At the r²SCAN level, the Li<sub>3</sub>Al<sub>2</sub>GaO<sub>6</sub> (010) surface (C2/m) (8.5 Å film) shows a valence band maximum below the vacuum level of 6.3 eV.

At the GGA-PBE level, the GeC<sub>3</sub> (100) surface (Imm2) (4.2 Å film) (remark: doubtful: it includes the strain energy of another functional's geometry) shows a surface energy σ of 1.1 J/m2.

According to HSE06@PBE, Ga<sub>2</sub>PAs (Pmn2<sub>1</sub>) has a calculated direct gap E<sub>g</sub>,dir of 1.985 eV. When GaP0.5As0.5 (alloy, F-43m) is measured, the smallest direct gap is 2.04 eV (polycrystal, 1e+17 carriers per cm³, 300 K, electroreflectance).

At the GGA-PBEsol level, the Ta<sub>3</sub>Nb (010) surface (Cmmm) (4.7 Å film) shows an average DOS within approximately ±0.2 eV of the Fermi level of 1.354 states/eV per atom.

At the HSE level, a neutral Al vacancy defect (Vac<sub>Al</sub>) (site 3 of 4) in InAl<sub>2</sub>N<sub>3</sub> (P3m1) (48-atom cell) (remark: doubtful: the moment doesn't fit the electron count, so bands are partly filled on this k-mesh) shows a calculated largest gap near E<sub>F</sub> of 1.679 eV, a calculated HOMO-LUMO gap of 0.000 eV, a net μ<sub>spin</sub> per cell of 2.006 μB and a largest on-site spin moment of 0.459 μB.

At the PBE+D3(BJ) level, an isolated sheet of Ti<sub>2</sub>N<sub>2</sub>ClBr (R3m) (3 layers) (remark: doubtful) shows a conduction band minimum below the vacuum level of 5.2 eV.

According to GGA-PBE, a nanosheet of GeBiSbTe4 (No. 160) (layer number N = 1) (remark: doubtful) has a valence band maximum below the vacuum level of 5.1 eV.

At the GGA-PBE level, the (11-20) surface of Cu2InAlSe4 (P-3m1) (9.9 Å film) shows a valence band maximum below the vacuum level of 5.5 eV.

According to GGA-PBEsol, a slab cut parallel to the (001) plane of Fe<sub>2</sub>CoO<sub>3</sub> (about 13 Å thick, with Mn for the outermost Fe) has an average distance from each atom to its closest neighbor of 2.076 angstrom, an out-of-plane distance between the outermost atoms of 10.69 angstrom and a distance from a substituent to the closest unsubstituted atom of the slab of 2.080 angstrom.

At the r2SCAN+rVV10 level, an isolated sheet of boron nitride (BN) (P-6m2) (2 layers) shows a cleavage energy of 0.4 J/m2.

According to GGA-PBEsol, S at the N position (S<sub>N</sub>) in zinc-blende aluminum nitride (1 in 27) has a substitution energy of 3.3 eV.

At the GGA-PBEsol level, the (010) surface of HfTiN2 (C2/m) (13.9 Å film) shows an average DOS within approximately ±0.2 eV of the Fermi level of 0.413 states/eV per atom.

At the r2SCAN+D3(BJ) level, a slab cut parallel to the (0001) plane of aluminium oxide (Al<sub>2</sub>O<sub>3</sub>) (about 9 Å thick, with Ga for the outermost Al) shows a conduction band minimum below the vacuum level of 2.1 eV.

According to GGA-PBE, Pt at the Ti position (Pt<sub>Ti</sub>) in LiSrTiH<sub>6</sub> (F-43m) (1 in 4) (remark: doubtful: it includes the strain energy of another functional's geometry) has a substitution energy of -2.4 eV.

At the PET-MAD-S 1.6 (machine-learned potential) level, W<sub>2</sub>MoSi<sub>6</sub> (C2/m) shows a ΔE<sub>f</sub> of -0.4 eV atom⁻¹.

According to HSE, the LaSi<sub>2</sub>TaO<sub>8</sub> (100) surface (I-4m2) (6.9 Å film) has a calculated E<sub>gap</sub> of 4.7 eV.

At the HSE06@PBE level, the (001) surface of KSbS2 (C2/c) (11.9 Å film) shows a calculated E<sub>gap</sub> of 2.2 eV. Experimentally, bulk KSbS2 (C2/c) has a band gap of 1.67 eV (polycrystal, 300 K, database entry flagged as not calculated).

According to GGA-PBE, a neutral Zr vacancy defect (Vac<sub>Zr</sub>) in HfZrN<sub>2</sub> (P-6m2) (36-atom cell) has an average DOS within approximately ±0.4 eV of the Fermi level of 0.265 states/eV per atom.

At the GGA-PBE level, a neutral Mo vacancy in NbMoB4 (P6/mmm) (24-atom cell, from the pure elements) (remark: doubtful: it includes the strain energy of another functional's geometry) shows a formation enthalpy of -0.1 eV.

According to r2SCAN+SOC, In at the Sn position (In<sub>Sn</sub>) (site 1 of 2) in Sn<sub>2</sub>Si<sub>3</sub>C<sub>2</sub>Ge<sub>3</sub> (P1) (1 in 6) has an average DOS within approximately ±0.4 eV of the Fermi level of 0.088 states/eV per atom.

At the HSE level, a sheet of ScBiSb2Te6 (remark: doubtful) shows a valence band maximum below the vacuum level of 5.1 eV.

At the GGA-PBEsol level, the hcp scandium (0001) surface (P6<sub>3</sub>/mmc) (10.2 Å film) shows a workfunction of 3.5 eV. Measurements on Sc (hcp, P63/mmc) find a work function of 3.5 eV.

According to GGA-PBEsol, BaSrO<sub>4</sub> (Pmn2<sub>1</sub>) has a calculated direct gap E<sub>g</sub>,dir of 2.828 eV.

According to HSE06@PBE, the HfSiC<sub>2</sub> (11-20) surface (R3m) (6.6 Å film) has a conduction band minimum below the vacuum level of 2.6 eV.